Computed values

HSE12+SOC gives rhombohedral ordered AlP₀.₂As₀.₂Sb₀.₆ (space group R3m) a calculated smallest direct gap of 1.092 eV and a hole mass (harmonic mean over directions) of 0.230 m_e.
HSE06 gives trigonal Cd₂ZnSSe₂ (space group P3m1) a calculated smallest direct gap of 1.626 eV.
HSE06+D3 gives orthorhombic AgNCO (space group Cmcm) (+1% isotropic strain within the (100) plane) (remark: doubtful: it relaxed to a cell whose proportions differ from the given one's by over 8%) a calculated smallest direct gap of 3.691 eV, an energy relative to the unstrained cell of 0.265 meV/atom and a mean in-plane stress, positive in tension of 0.275 GPa.
TASK predicts that BaZnO2 (space group Cmcm) has a calculated smallest direct gap of 3.768 eV.
MS-PBEl gives SnSi3 (space group R3m) (on the lattice of GeSi3) (remark: doubtful: the gap is so narrow that the bands may be crossed or inverted) a calculated smallest direct gap of 1.044 eV.
HSE06 predicts that Be4IrIn (space group F-43m) has a calculated smallest direct gap of 1.320 eV.
GLLB-SC predicts that hexagonal ZnMoN₂ (space group P6₃/mmc) has a calculated smallest direct gap of 1.707 eV.
r2SCAN+rVV10 gives monoclinic Ga2S3 (space group Cc) (-1.5% uniaxial strain along [010], other dimensions held) a calculated smallest direct gap of 2.294 eV. Measurements on unstrained Ga2S3 (Cc) find a band gap of 2.8 eV.
PBEsol gives trigonal ordered Pb₂CdSe₀.₅Te₂.₅ (space group P3m1) (remark: doubtful: the gap is so narrow that the bands may be crossed or inverted) a calculated smallest direct gap of 0.646 eV.
CAM-B3LYP+SOC predicts that tetragonal AgCuCdSiTe₄ (space group I-4) (+2% isotropic strain within the (110) plane) has a calculated smallest direct gap of 3.131 eV, an energy relative to the unstrained cell of 6.379 meV/atom and a mean in-plane stress, positive in tension of 1.646 GPa.
DD-PBE0 predicts that Ag3SnF7 (space group Cm) (at 8 GPa) has a calculated smallest direct gap of 3.773 eV.
vdW-DF gives trigonal Hf₂SnS₄Se₂ (space group P-3m1) ([0001], [1-100] shear strain component = +1.8%) a calculated smallest direct gap of 0.976 eV.
HISS predicts that rhombohedral ordered Hg₀.₄Zn₀.₆Se₀.₂Te₀.₈ (space group R3m) (in the unit cell of Cd₂Zn₃SeTe₄) has a calculated smallest direct gap of 0.707 eV.
DD-r2SCANH predicts that rhombohedral BeBiO₃ (space group R3) has a calculated smallest direct gap of 2.726 eV.
HSE06 predicts that orthorhombic Al₃As₂Sb (space group Imm2) (+3% isotropic strain within the (010) plane) has a calculated smallest direct gap of 1.800 eV.
PBEsol predicts that rhombohedral Cs₃Au₃P₂ (space group R-3m) (under uniaxial strain of +2.25% in the [11-20] direction, other dimensions fixed) has a calculated smallest direct gap of 1.201 eV.
HSE06 gives Cs2O8IBr (space group I-4m2) (+1.5% biaxial strain in the (001) plane, other dimensions held) a calculated smallest direct gap of 4.641 eV.
HSE06+D3(BJ) gives MgAl2SnO6 (space group P-3m1) (on the lattice of MgGa2SnO6) a calculated smallest direct gap of 1.436 eV.
evGW0@r2SCAN predicts that monoclinic NaLiCdO₂ (space group C2/m) (+0.75% isotropic strain within the (001) plane) has a calculated smallest direct gap of 2.753 eV.
DD-RSH-CAM predicts that rhombohedral InSe ([1-100], [11-20] shear strain component = +2.25%) has a calculated smallest direct gap of 1.491 eV. In experiments on unstrained InSe (rhombohedral, R3m), the smallest direct gap is 1.35 eV.
HISS predicts that monoclinic InGa₂P₂As (space group Cm) has a calculated smallest direct gap of 2.103 eV.
SCAN+rVV10 gives monoclinic BaAl₂O₄ (space group C2) (remark: doubtful) a calculated smallest direct gap of 4.565 eV. Measurements on BaAl2O4 (P63) find an optical gap of 6.5 eV (roughly, at 10 K, by ultraviolet excitation spectroscopy, on a powder).
r2SCAN+rVV10 predicts that gamma-CsPbI3 (space group Pnma) (-1.6% uniaxial strain along [100]) has a calculated smallest direct gap of 2.851 eV.
PBEsol predicts that triclinic ordered In₀.₅Ga₀.₅Te₀.₅S₂.₅ (space group P1) has a calculated smallest direct gap of 1.829 eV.
DD-r2SCANH predicts that monoclinic Ca₂PbI₆ (space group C2/m) has a calculated smallest direct gap of 4.705 eV.
r2SCAN+rVV10 predicts that BaO (space group P63mc) (on the lattice of PbO) has a calculated smallest direct gap of 3.505 eV. Measurements on unstrained BaO (NaCl type, Fm-3m) find a smallest direct gap of 3.98 eV (single crystal, 2 K, direct gap at X point).
r2SCAN-L gives Sr3V2O8 (space group R-3m) (+1.5% biaxial strain in the (10-10) plane) a calculated smallest direct gap of 3.897 eV. As measured, unstrained Sr3V2O8 (R-3m) has a band gap of 3.75 eV (powder, UV-vis diffuse reflectance).
WC gives tetragonal KLaF₄ (space group P4/mmm) a calculated smallest direct gap of 6.459 eV.
r2SCANh predicts that Sc6AlN7 (space group R-3) has a calculated smallest direct gap of 2.307 eV.
HSE06 predicts that thortveitite-type Sc₂Ge₂O₇ (+0.75% isotropic strain within the (100) plane) has a calculated smallest direct gap of 6.356 eV, an energy relative to the unstrained cell of 0.924 meV/atom and a mean in-plane stress, positive in tension of 1.584 GPa.
LDA gives ScY2AlN4 (space group P2/m) (remark: doubtful: the gap is so narrow that the bands may be crossed or inverted) a calculated smallest direct gap of 0.141 eV.
HSE06 predicts that rhombohedral Sc₆InYN₈ (space group R3m) has a calculated smallest direct gap of 2.094 eV.